Calculated properties

Calculations on ZrRuB3 [Cmcm, no. 63] (wavelength: 450, thickness: 10) with PBEsol, from the optical spectrum yield a plasma frequency of the conduction electrons of 3.63 eV.
With PBE, from the optical spectrum, we obtain for MgIn2 [I41/amd] (wavelength: 633, thickness: 10) a plasma frequency of the conduction electrons of 7.40 eV.
Calculations on NbSe2 [Fd-3m] with r2SCAN, from the optical spectrum yield a plasma frequency of the conduction electrons of 3.24 eV. In experiments on NbSe2 (P63/mmc), the plasma energy is 2.71 eV (in the basal plane, from the integrated optical conductivity, on a single crystal).
With r2SCAN, from the optical spectrum, we obtain for MgPd2Sn [Fm-3m, no. 225] a plasma frequency of the conduction electrons of 7.57 eV.
With r2SCAN, from the optical spectrum, we obtain for NaHf2S4 [P2/m, no. 10] a plasma frequency of the conduction electrons of 3.19 eV.
With r2SCAN, from the optical spectrum, we obtain for Ca2Co3NiB4 [C222] a plasma frequency of the conduction electrons of 3.54 eV.
With r2SCAN, from the optical spectrum, we obtain for L12 Pt3In [Pm-3m] a plasma frequency of the conduction electrons of 4.97 eV.
Calculations on LuPt2In [Fm-3m, no. 225] with r2SCAN, from the optical spectrum yield a plasma frequency of the conduction electrons of 6.88 eV.
With PBEsol, from the optical spectrum, we obtain for LiCaHg [Imm2, no. 44] (wavelength: 633, thickness: 10) a plasma frequency of the conduction electrons of 4.49 eV.
With PBEsol, from the optical spectrum, we obtain for Li2CuSi [F-43m, no. 216] (wavelength: 532, thickness: 10) a plasma frequency of the conduction electrons of 7.01 eV.
Calculations on NaSc4Se5 [Immm] with r2SCAN+rVV10, from the optical spectrum yield a plasma frequency of the conduction electrons of 3.70 eV.
Calculations on LiRuSn4 [I4/mcm, no. 140] with r2SCAN, from the optical spectrum yield a plasma frequency of the conduction electrons of 3.65 eV.